Crystal & Symmetry & Case & Theory & Remark & Result & observed \\
\hline
alpha-Sn & Fd-3m & +1.5% biaxial strain in the (001) plane & hybrid DFT (HSE06) & doubtful & computed energy band gap 0.25 eV & unstrained Sn (α, Fd-3m): band gap 0.0 eV (300 K) \\
ordered Hf$_{0.5}$Ti$_{1.5}$N & Imma, orthorhombic & - & hybrid DFT (HSE06) & - & ΔH$_f$ -1.35 eV atom⁻¹ & - \\
TaSiAs & P4/nmm, tetragonal & - & rev-vdW-DF2 & - & ΔH$_f$ -0.48 eV atom⁻¹ & - \\
CaMgZn$_2$Al & I-4m2, tetragonal & biaxially strained by -0.75% in the (001) plane & DFT (r2SCAN) & - & a 4.251 angstrom; length of lattice vector c 11.30 angstrom; density 3.612 g cm⁻³; average nearest-neighbor distance ⟨d$_{NN}$⟩ 2.693 angstrom; shortest bond length from Zn to its first coordination sphere 2.449 angstrom; largest Zn–ligand distance in the first coordination shell 2.661 angstrom & - \\
zinc blende GaAs & - & - & DFT (r2SCAN) & - & average κ$_L$ at 300 K 43.74 W/mK; direction-averaged lattice contribution to the thermal conductivity at 300 K with every element isotopically pure 44.88 W/mK & thermal conductivity 0.46 W/(cm K) (high resistivity) \\
Ga$_4$B$_2$As$_3$Sb$_3$ & P3m1, trigonal & - & MACE-MPA-0 (machine-learned potential) & - & ΔH$_f$ 0.15 eV atom⁻¹ & - \\
LaYGaSi & F-43m & - & PBEsol+SOC & - & mean atomic volume 23.2 Å^3/atom & - \\
PtAl7 & Fmmm & - & DFT (PBEsol) & - & density of electronic states g(E) within roughly 0.2 eV on either side of the Fermi level 0.333 states/eV per atom & - \\
Pd$_2$AgGa & P4/mmm, tetragonal & - & hybrid DFT (HSE06) & - & mean atomic volume 15.3 Å^3/atom & - \\
LaNiSn & P6$_3$/mmc, hexagonal & - & hybrid DFT (HSE06) & - & computed energy band gap 0.00 eV & LaNiSn (Pnma): band gap 0 eV (a metal, no gap) \\
Tl$_3$VSe$_2$S$_2$ & Fmm2, orthorhombic & - & DFT-LDA & - & mean atomic volume 25.4 Å^3/atom & - \\
Hf2SnGeO8 & C222 & - & r2SCAN+D3(BJ) & - & mean atomic volume 13.0 Å^3/atom & - \\
SrPtGe$_3$ & I4mm, tetragonal & - & hybrid DFT (HSE06) & - & density of electronic states g(E) within roughly 0.2 eV on either side of the Fermi level 0.292 states/eV per atom & - \\
SrCa$_2$SSe$_2$ & Immm, orthorhombic & biaxially strained by -1.2% in the (001) plane & DFT-LDA & without LO-TO splitting & ω$_{max}$(Γ) 255 1/cm & - \\
Nb & Fd-3m & - & DFT (r2SCAN) & - & mean atomic volume 18.7 Å^3/atom & Nb (Im-3m): volume 18.56 Å³/atom (diffraction) \\
Zr2N2Se & P-3m1 & - & r2SCAN+rVV10 & doubtful: it includes the strain energy of another functional's geometry & ΔH$_f$ -1.97 eV atom⁻¹ & - \\